DFT results

crystal; symmetry; system; method; remark; average volume per atom [Å³/atom]; measured
AgPd2Sr2; C2/c, no. 15; -; DFT-LDA; -; 22.5; -
palmierite-type barium orthovanadate; -; -; LAK; -; 16.3; volume = 15.79 Å³/atom (diffraction)
LiO2Ta; P-6m2, no. 187; -; r²SCAN; -; 10.1; -
Fe6GaTl; P4/mmm, no. 123; +1.5% biaxial strain parallel to (001); DFT-LDA; -; 12.2; -
Br7KMn2; Cmmm, no. 65; -; HSE; not the ground state; 34.5; -
CoSiZr; Pnma, no. 62; -1.5% biaxial strain parallel to (100); HISS; -; 14.1; -
NbPd6Ta; P-6m2, no. 187; -2% biaxial strain parallel to (11-20); r²SCAN; -; 14.9; -
Cd2HgSTe4Zn2; P1, no. 1; ordering with P1 symmetry, 50% of pairs unlike; PET-OMat-S (machine-learned potential); -; 31.3; -
Cd3In2Al; Cmmm; -3.6% biaxial strain in the (001) plane; r²SCAN; -; 22.5; -
A15 tungsten; -; -; PET-OMat-S (machine-learned potential); -; 16.4; volume = 16.42 Å³/atom (diffraction)
Au6NiBi; P4/mmm; -; r²SCAN; -; 18.2; -
BaCl8SrZn2; I-4, no. 82; -; r²SCAN; -; 26.7; -
Ag2CdGeO3Se; Cm; -; MACE-MPA-0 (machine-learned potential); -; 17.6; -
VFe2Pt2; C2/m; -1% uniaxial strain along [010]; GGA-PBEsol; doubtful; 13.1; -
PbSe3; P21/m; -; vdW-DF2; -; 34.5; -
Al6As5Sb; Pm, no. 6; -; MACE-MPA-0+D3(BJ) (machine-learned potential); -; 23.5; -